DFT results

Ni4Co in Immm, No. 71 (on the lattice of RuNi4) was studied in PBEsol+DMFT, where its theoretical E_g equals 0.00 eV. Pd2Mg in Pnma, No. 62 was studied in DFT-LDA (remark: doubtful: it includes the strain energy of another functional's geometry), where its ΔE_f equals -0.58 eV/atom. CsIBr6 in R-3 was studied in PET-MAD-S 1.6 (machine-learned potential), where its VRH shear modulus G equals 5.12 GPa, its aggregate Young's modulus Y (VRH) equals 13.03 GPa, its elastic stiffness c11 equals 15.18 GPa, its elastic stiffness c12 equals 5.52 GPa, its elastic stiffness c13 equals 5.75 GPa and its elastic stiffness c33 equals 22.84 GPa. Al2CuIr2MnZr2 in Fmm2, No. 42 (+2.25% biaxial strain in the (100) plane) was studied in optB88-vdW, where its DOS near E_F (about ±0.4 eV) equals 0.519 states/eV per atom. Zr3Sr4O10 in I4/mmm, No. 139 (+2% uniaxial strain along [100]) was studied in r²SCAN, where its m_e* equals 0.55 m_e. ZrSr2O2Te2 in I4/mmm, No. 139 was studied in GGA-PBEsol, where its directionally averaged hole effective mass (harmonic mean) equals 0.261 m_e, its VRH shear modulus G equals 43.34 GPa, its aggregate Young's modulus Y (VRH) equals 104.7 GPa, its elastic stiffness c11 equals 165.3 GPa and its elastic stiffness c12 equals 74.10 GPa. Within r²SCAN, HfCu2Sr2Se5 in C2/m, No. 12 (remark: doubtful: the gap is so narrow that the bands may be inverted) is found to have a m_e* of 0.38 m_e. Ta2W3Ni in C2 (at 8 GPa) was studied in HSEsol, where its theoretical E_g equals 0.00 eV. RuW4Ta5 in P4/mmm, No. 123 was studied in N12, where its cell volume per atom equals 16.4 Å^3/atom. Nb5Si3 in I4/mcm, No. 140 (-1.5% uniaxial strain along [100]) was studied in r²SCAN, where its cell volume per atom equals 16.0 Å^3/atom. Measurements on unstrained Nb5Si3 (I4/mcm) find a volume of 16.03 Å³/atom (diffraction). SnPb2S2Te in P3m1, No. 156 was studied in DFT-LDA (remark: doubtful: the gap is so narrow that the bands may be inverted), where its m_e* equals 0.12 m_e. Within GGA-PBEsol, Pb2ErNbO6 in Fm-3m is found to have a unit-cell parameter a of 8.301 Å, a volumetric mass density of 8.947 g/cm^3 and an average nearest-neighbor distance ⟨d_NN⟩ of 2.186 Å.